Calculated properties

According to hybrid DFT (HSE06), TaPd5Al4(101) [P4/mmm] (11.6-Å-thick slab) has a WF of 4.28 eV. At the DFT (r2SCAN) level, S substituting for O (4-fold site) in Mg2BiVO6 [Cmcm] (1 in 24) shows a cell length a of 7.994 angstrom, a b lattice parameter of 12.43 angstrom, a lattice parameter c of 5.537 angstrom, a ⟨d⟩ from the doped site to its 4 NNs of 2.476 angstrom and a ΔV_atom/V_atom of 3.647 %. At the HSE12 level, a Mn_B center in zinc blende boron arsenide (sublattice concentration 1/27) shows a computed largest eigenvalue gap in the neighborhood of the Fermi level of 1.003 eV, a computed HOMO-LUMO energy gap ΔE_HL of 0.000 eV, a net magnetic moment of the simulation cell (spin only) of 3.999 μ_B and a maximum site-projected spin moment of 3.988 μ_B. Measurements on undoped BAs (cubic, F-43m) find a band gap of 1.81 eV. At the hybrid DFT (HSE06) level, an I_S center (site 1 of 3) in Cu2CdSiS4 [Pmn21] (sublattice concentration 1/16) shows a computed largest eigenvalue gap in the neighborhood of the Fermi level of 1.987 eV and a computed HOMO-LUMO energy gap ΔE_HL of 0.000 eV. Measurements on undoped Cu2CdSiS4 (wurtz-stannite, Pmn21) find a band gap of 2.45 eV (300 K, indirect). According to hybrid DFT (HSE06), AgSn(110) [I4/m] (15.0-Å-thick slab) (remark: doubtful: it includes the strain energy of another functional's geometry) has a surface energy σ of 0.42 J/m^2. According to DFT (r2SCAN), a neutral V_Ge center (next to 1 Si and 3 Sn) in Sn4SiGe3 [Pm] (32-atom supercell) (remark: doubtful: a label or description may not fit the structure that was computed) has an average outward displacement of the defect's nearest neighbors of -0.500 angstrom and a largest atomic shift in the host crystal of 2.289 angstrom. According to DFT (PBEsol), Pt7Ge [Fm-3m] has a DOS within ~0.4 eV of E_F of 0.948 states/eV per atom. At the MS1 level, LaAu3As2(100) [P-1] (8.4-Å-thick slab) shows a DOS within ~0.2 eV of E_F of 0.220 states/eV per atom. At the DFT (PBEsol) level, LaPd4In2 [I4/mmm] shows a mean atomic volume of 18.7 A^3/atom. According to DFT (PBEsol), a neutral V_Nb center in Heusler NbCo2Al (32-atom supercell) (remark: doubtful) has an electron spin polarization in an energy window around E_F of 35.21 %. At the MACE-MPA-0 (machine-learned potential) level, TaPd2Au6(001) [C2/m] (12.2-Å-thick slab) shows a surface energy σ of 0.92 J/m^2. At the r2SCAN+SOC level, the (100) surface of Hf3NbCN2 [I4mm] (6.7 Å film) (remark: doubtful: it includes the strain energy of another functional's geometry) shows a surface energy σ of 1.70 J/m^2. According to DFT (PBEsol), an Al_Pt center (next to 6 S) in a sheet of Pt3SeS5 (sublattice concentration 1/9) has a cell length a of 3.548 angstrom, a b lattice parameter of 18.45 angstrom, a thickness d from the bottommost to the topmost atom of 2.679 angstrom, a ⟨d⟩ from the doped site to its 6 NNs of 2.420 angstrom and a relative change in area per atom of -0.725 %. At the DFT (PBEsol) level, the (110) surface of Mn2CoAl [P4mm] (4.0 Å film) (remark: doubtful) shows a DOS within ~0.2 eV of E_F of 0.960 states/eV per atom, an electron spin polarization in an energy window around E_F of 18.48 % and a maximum site-projected spin moment of 2.663 μ_B. At the hybrid DFT (HSE06) level, a neutral V_La center (site 2 of 3) in La4Sb3O4 [C2] (33-atom supercell) shows a DOS within ~0.4 eV of E_F of 0.225 states/eV per atom. At the r2SCAN+SOC level, the (11-20) surface of CuGePSe [R3m] (13.4 Å film) shows a DOS within ~0.2 eV of E_F of 0.127 states/eV per atom. At the hybrid DFT (HSE06) level, CaCu2In(001) [Pmma] (21.5-Å-thick slab) (remark: doubtful: it includes the strain energy of another functional's geometry) shows a surface energy σ of 0.68 J/m^2. At the SevenNet-l3i5 (machine-learned potential) level, the (110) surface of rutile MgF2 [P42/mnm] (9.8 Å film) shows a surface energy σ of 0.59 J/m^2. According to optB88-vdW, a nanosheet of ScHf3Te8 [C2/m] (layer number N = 1) (remark: doubtful: it includes the strain energy of another functional's geometry) has a heat of formation of -0.81 eV/atom. At the PET-OMat-S (machine-learned potential) level, GdGa2 [P6/mmm] shows a mean atomic volume of 21.6 A^3/atom. Experimentally, it has a volume of 21.30 Å³/atom (diffraction). At the DFT (PBEsol) level, V2WSi5Ge [C2] shows a DOS within ~0.4 eV of E_F of 0.418 states/eV per atom and an excess enthalpy over a mechanical mixture of C222 V2WSi6 and C222 V2WGe6 of 18.17 meV/atom. According to PBEsol+DMFT, a (100) slab of BaPd2Sb2 (roughly 7 Å in thickness, outermost Pd sites occupied by Pt) has a maximum long-time d-shell magnetic moment in the paramagnetic phase of 0.018 μ_B, a largest unscreened (instantaneous) d-shell local moment of 0.686 μ_B and a quasiparticle mass enhancement of 1.004. At the PET-OMat-S (machine-learned potential) level, RhCoCu2Al6(11-20) [P3m1] (4.1-Å-thick slab) shows a surface energy σ of 1.40 J/m^2. According to DFT (PBEsol), Fe4Co [Fmmm] has an electron spin polarization in an energy window around E_F of 10.52 % and a maximum site-projected spin moment of 2.424 μ_B.